- HfZrTiSiO8 (I-4m2): DFT-PBE static dielectric constant κ 18.6
- Mg₃CdO₄ (P-43m): DFT-PBEsol static dielectric constant κ 6.8
- InAlO₃ (C2/m): DFT-PBEsol static dielectric constant κ 9.0
- Mg₂SiGeO₆ (R3): DFT-PBE static dielectric constant κ 10.8
- ZrCl₄ (P2/c): PBE+D3(BJ) static dielectric constant κ 6.1
- Hf₂ZrTiO₈ (I-4): DFT-PBEsol static dielectric constant κ 42.0
- LiS (P6₃/mmc): DFT-PBE (remark: doubtful) static dielectric constant κ 13.5
- Ca₆As₃BrCl₂ (P31m): DFT-PBEsol static dielectric constant κ 9.9
- GaAlS₃ (Cc): DFT-PBEsol static dielectric constant κ 9.9
- MgZn₂O₃ (P3m1): DFT-r2SCAN static dielectric constant κ 7.7
- GaAl₃As₂SbP (Pm): DFT-PBEsol (remark: doubtful) static dielectric constant κ 13.0
- ScAlO₃ (R3c): DFT-PBE static dielectric constant κ 16.2
- ScInAlGaN4 (P2/m): DFT-PBEsol (remark: doubtful) static dielectric constant κ 44.7
- B₂TaNbO₈ (I-4m2): DFT-PBE static dielectric constant κ 16.6
- CaCl2-type CaBr₂ (Pnnm): DFT-PBEsol static dielectric constant κ 7.6
- AlTaO₄ (Cmmm): DFT-PBEsol static dielectric constant κ 39.9
- BeZn₅O₆ (P31m): DFT-PBE (remark: doubtful) static dielectric constant κ 10.0
- SnGeSi₂O₈ (Pmmm): DFT-PBEsol static dielectric constant κ 21.1
- GaBAl2N2P2 (Pm): DFT-PBEsol (remark: doubtful) static dielectric constant κ 14.1
- ScGaN₂ (C2/m): DFT-PBE static dielectric constant κ 132.3
- Cd3TeS2 (Cmc21): DFT-PBEsol (remark: doubtful) static dielectric constant κ 10.7
- Si₂SnC (P31m): DFT-PBEsol (remark: doubtful) static dielectric constant κ 18.2
- ilmenite NaSbO₃ (R-3): DFT-PBE static dielectric constant κ 8.1
- jadeite (NaAlSi₂O₆) (C2/c): DFT-PBE static dielectric constant κ 7.6; vs experiment: static permittivity = 10 (jadeite, 298 K)
- Cs₂HF (R-3m): DFT-PBEsol static dielectric constant κ 9.5
- CsO₃Cl (R3m): DFT-PBE static dielectric constant κ 6.4
- InGa₃O₆ (R3): DFT-PBE static dielectric constant κ 16.2
- cotunnite-type BaF₂: DFT-PBEsol static dielectric constant κ 12.2; vs experiment: BaF2 (fluorite, Fm-3m): static permittivity = 7.33
- Sn₂HfGeN₄ (Cm): DFT-PBEsol static dielectric constant κ 23.1
- Pb2ZrTiO6 (P4mm): DFT-PBEsol static dielectric constant κ 134.3; vs experiment: PbZr0.5Ti0.5O3 (tetragonal perovskite, mainly c-axis oriented, slight rhombohedral content, P4mm): static permittivity = 250 (film, along c, 300 K, LCR meter)
- Hf₃TiO₈ (C222): DFT-PBEsol static dielectric constant κ 19.2
- K₄ZnP₂ (R-3m): DFT-PBE (remark: doubtful) static dielectric constant κ 8.8